First-principles data

evGW0@r2SCAN gives CdGa2O4 (space group Ama2) a calculated widest band gap in the vicinity of the Fermi level of 2.520 eV and a calculated energy gap between occupied and unoccupied states of 2.520 eV. In experiments on CdGa2O4 (Fd-3m), the band gap is 3.5 eV (powder, diffuse reflectance).
HLE16 gives Cs2AuMnBr6 (space group I4/mmm) a net magnetic moment μ of 0.40 μ_B/atom.
PBEsol predicts that Cd substituting for Al in Nb5Al (space group C2/m) (1 in 4) has a near-Fermi-level density of states (DOS, window half-width ≈ 0.4 eV) of 0.916 states/eV per atom.
MS-PBEl predicts that the (100) surface of Fe3Ir (space group Pmmn) (6.0 Å film) (remark: doubtful) has a work function φ of 4.95 eV.
LDA predicts that NaZnAsO4 (space group I-4) has a CBM effective mass of 0.41 m0.
r2SCAN predicts that the (110) GaAlNAs surface (space group P222_1) (7.1 Å film) has a conduction band minimum below the vacuum level of 4.10 eV.
r2SCAN+D3(BJ) gives an isolated sheet of Mn2CoO6 (space group C2/m) (1 layer) (remark: not the ground state) a conduction band minimum below the vacuum level of 7.67 eV.
PBEsol gives a neutral Zn vacancy in Sc2ZnAl3 (space group Pmm2) (36-atom cell) a near-Fermi-level density of states (DOS, window half-width ≈ 0.4 eV) of 0.554 states/eV per atom.
r2SCAN gives Zr2AuAl2 (space group P4/mbm) an a-axis lattice constant of 6.593 angstrom and a lattice constant c of 4.323 angstrom.
optPBE-vdW predicts that the (100) surface of HfNiSi3 (space group Cmmm) (7.7 Å film) has a near-Fermi-level density of states (DOS, window half-width ≈ 0.2 eV) of 0.373 states/eV per atom.
vdW-DF gives molybdenum substituting for tantalum in KNaLaTaO5 (space group P4/nmm) (1 in 4) a total spin magnetic moment of the cell of 1 μB and a maximum local spin moment of 0.730 μB.
r2SCAN predicts that Ga substituting for Pt in CoPtGe4 (space group R-3m) (1 in 4) has an energy of substitution of 1.94 eV.
r2SCAN gives the (11-20) LiAuC2 surface (space group P-6m2) (9.4 Å film) a surface energy per unit area of 0.33 J m-2.
r2SCAN+rVV10 gives Sn2GeBr6 (space group P-31m) a ΔEf of -0.90 eV per atom.
MACE-MPA-0 (machine-learned potential) predicts that magnesium substituting for zinc in NiZnAs (space group F-43m) (1 in 8) has an energy of substitution of -0.54 eV.
SevenNet-l3i5 (machine-learned potential) gives a neutral La vacancy (site 1 of 2) in cubic La2O3 (space group Ia-3) (40-atom cell, La-rich) a formation energy of 12.24 eV.